Crystal; Space group; Case; Theory; Remark; Result; lab value
tetragonal Ag2HgO2; P4_32_12, #96; -; r²SCAN; -; "crystallographic density Dx 9.19 g/cm^3; E_compound − E_competing phases -19 meV atom⁻¹; cohesive energy 2.65 eV per atom"; -
tetragonal ZrNiGe2(001) slab; P4/nmm, #129; -; r²SCAN; -; surface energy 1.38 J m-2; -
sphalerite-type CdTe; -; interstitial Cl atom (Cl_i); r2SCAN, against HSE06's band edges; -; "donor level below the CBM 0.84 eV; acceptor level position above Ev 0.67 eV; deepest defect level measured from the nearest band edge 0.67 eV"; -
monoclinic Rb3FeO3(11-1) slab; C2/m, #12; -; r2SCAN+U; with the H2O split; "energy change upon H2O adsorption on a metal or metalloid ion -1.84 eV; cation-site adsorption energy of H2O relative to that of NH3 -1.16 eV"; -
orthorhombic Ag2CdSiS4; Pmn2_1, #31; -; evGW0; -; calculated energy band gap 2.56 eV; band gap = 2.56 eV (powder, diffuse reflectance)
Hg19As10Br18; P-1; -; r2SCAN+rVV10; -; total magnetic moment per atom 0.00 μ_B/atom; -
tetragonal LaCo2Ge2(103) slab; I4/mmm, #139; -; r²SCAN; -; work function 3.89 eV; -
Mn2Co21B6; Fm-3m; -; r²SCAN; -; total magnetic moment per atom 1.25 μ_B/atom; -
perovskite PrScO3(121) slab; -; -; r²SCAN; -; surface energy 1.33 J m-2; -
HfZr5C5; C2/m; (010) surface; r²SCAN; -; work function 3.53 eV; -
orthorhombic MgGa2SnN4; Pmn2_1, #31; -; r2SCAN+rVV10; -; total magnetic moment per atom 0.00 μ_B/atom; -
orthorhombic Ti3MoRe2; Cmmm, #65; -; r²SCAN; -; "shear modulus μ 44 GPa; Young's modulus E 125 GPa"; -
rhombohedral YBiO3; R3c, #161; native Y interstitial (Y_i); r2SCAN, against HSE06's band edges; -; deepest defect level measured from the nearest band edge 1.52 eV; -
tetragonal Ti4AlGe7; I-4m2, #119; -; GGA-PBEsol; -; volume 15.6 Å3/atom; -
Fe2RhPt4Cu; P4mm; (104) surface; r²SCAN; -; surface energy 1.85 J m-2; -
tetragonal Zr2TiAl3; P4/mmm, #123; -; r²SCAN; -; enthalpy of formation -0.45 eV per atom; -
Mg2Ga2Te2S3; P-3m1; -; r2SCAN+rVV10; -; enthalpy of formation -1.03 eV per atom; -
monoclinic GdThTe6; Pm, #6; -; r2SCAN+rVV10; -; energy barrier for interlayer sliding 4.08 meV/Å^2; -
RbPd2Te3; R-3m; -; r²SCAN; -; enthalpy of formation -0.64 eV per atom; -
triclinic Pd13Sn2; P-1, #2; -; r2SCAN+rVV10; -; "shear modulus μ 51 GPa; Young's modulus E 140 GPa"; -
MgZr3Co8; R3m; -; r²SCAN; -; volume 13.7 Å3/atom; -
triclinic Ag4BeGa3(SO4)8; P1, #1; -; r2SCANh; -; calculated energy band gap 0.34 eV; -
monoclinic Sc2GeTe4; C2/m, #12; -; GGA-PBEsol; -; volume 28.6 Å3/atom; -
tetragonal AcAu2Cd4(110) slab; I4/mmm, #139; -; r²SCAN; -; surface energy 0.60 J m-2; -